| Crystal | Symmetry | Case | Method | Remark | Result | observed |
|---|---|---|---|---|---|---|
| siderite (FeCO₃) | R3̄c | ε_biax = -1% in the (112̄0) plane | SevenNet-0 (machine-learned potential) | - | energy relative to the unstrained structure 0.900 meV atom⁻¹; half-trace of the in-plane stress tensor (compression negative) -1.449 GPa | - |
| T2-MgAl₂C₂ | - | - | GLLB-SC | - | calculated direct band gap 4.394 eV | - |
| MoIrGe₂ | P2₁ | - | DFT (r2SCAN) | - | a-axis lattice constant 4.935 Å; lattice parameter b 4.843 Å; c 5.086 Å; crystal density 11.84 g/cm^3; average nearest-neighbor distance 2.475 Å; conventional unit cell angle β 90.06 ° | - |
| B₃NP₂ | Imm2 | ε_biax = +2% in the (100) plane | DFT (PBEsol) | - | maximum first-shell N–neighbour separation r_max 1.734 Å; strain along the (100) plane normal -0.478 % | - |
| KO₃Cl phase II | R3m | - | DFT-LDA | - | K_0 28 GPa | - |
| NbVP₂ | Imm2 | - | rVV10 | - | volume 15 Å³/atom | - |
| InGa₄YN₆ | P3m1 | ε_biax = -1.5% in the (0001) plane | PBEsol0 | - | calculated direct band gap 2.522 eV | - |
| GaAlP₂ | P4̄m2 | - | DFT (PBEsol) | - | directional harmonic mean hole mass ⟨1/m_h*⟩⁻¹ 0.270 m0; arithmetic mean of the Voigt and Reuss shear moduli 49.18 GPa; Young's modulus (Voigt–Reuss–Hill average) 123.9 GPa; C11 161.0 GPa; C12 33.72 GPa | - |
| ZnGeN₂ | R3m | - | PET-OMat-S (machine-learned potential) | - | C44 69.28 GPa | - |
| Sr₃Ca₃Au₂Hg₂ | Amm2 | ε_biax = -1% in the (001) plane | PET-OMAD-S (machine-learned potential) | - | volume 30 Å³/atom | - |
| HfSnTe3S | Pm | +4.5% shear strain between [010] and [100] | PBE+D3(BJ) | - | energy relative to the unstrained structure 1.396 meV atom⁻¹; shear stress component 0.340 GPa | - |
| WMo | Cmmm | ε_biax = +0.8% in the (100) plane | EAM (force field) | without LO-TO splitting | top zone-centre optical mode 261 cm⁻¹ | - |
| NbN | Fm3̄m | - | DFT (PBE) | - | density of electronic states g(E) within roughly 0.2 eV on either side of the Fermi level 0.499 states/eV per atom; arithmetic mean of the Voigt and Reuss shear moduli 129.9 GPa; Young's modulus (Voigt–Reuss–Hill average) 341.4 GPa; C11 643.6 GPa; C12 136.8 GPa; C44 80.22 GPa | shear modulus 165 GPa (Voigt average of elastic constants measured by neutron scattering), Young's modulus 400 GPa (sound velocity), C11 608 GPa (295 K, neutron scattering), C12 134 GPa (295 K, neutron scattering), C44 117 GPa (295 K, neutron scattering) |
| ZrTiN₂ | R3̄m | -3.6% uniaxial deformation along [112̄0], cell otherwise fixed | DFT (PBE) | - | density of electronic states g(E) within roughly 0.2 eV on either side of the Fermi level 0.384 states/eV per atom; energy relative to the unstrained structure 21.70 meV atom⁻¹; tension-positive uniaxial stress -18.19 GPa | - |
| Mg₂Zn₃Se₅ | R3m | - | MACE-MPA-0 (machine-learned potential) | - | C44 17.63 GPa | - |
| Ge₃Si₃N₈ | R3̄m | - | PET-MAD-S 1.6 (machine-learned potential) | - | E_form -0.5 eV/atom | - |
| NiWNb₂Mo₄ | P4/mmm | ε_biax = +1.5% in the (001) plane | DFT (PBE) | - | calculated band gap E_g 0.0 eV | - |
| CdZrNSb | P3m1 | - | DFT (PBE) | - | lowest zone-centre optic mode frequency (negative when imaginary) 59.67 cm⁻¹ | - |
| AlB₇Sb₈ | Pmm2 | - | r2SCAN+D3(BJ) | - | calculated direct band gap 0.309 eV | - |
| Ga₃Se₂S | Cm | - | PBE0@PBE | - | calculated band gap E_g 2.5 eV | - |
| MoCoNiSi₆ | I4mm | +3% biaxial (001) strain at constant perpendicular cell length | DFT (PBE) | - | density of electronic states g(E) within roughly 0.2 eV on either side of the Fermi level 0.369 states/eV per atom; energy relative to the unstrained structure 24.14 meV atom⁻¹; half-trace of the in-plane stress tensor (compression negative) 8.669 GPa | - |
| InAl₂Sb₂As | P3m1 | - | DFT (PBEsol) | - | C33 102.9 GPa; C44 24.28 GPa | - |
| Ga₃AlO₆ | Cm | uniaxial strain ε = -2.4% along [010] | HSE06@PBE | - | calculated direct band gap 4.410 eV | Al0.5Ga1.5O3 (alloy, monoclinic beta, C2/m): band gap 5.15 eV (film, XPS energy loss onset) |
| pyrochlore Co₂Sb₂O₇ | - | - | PBE+U | - | magnetic moment 0.0 Bohr magnetons per atom | - |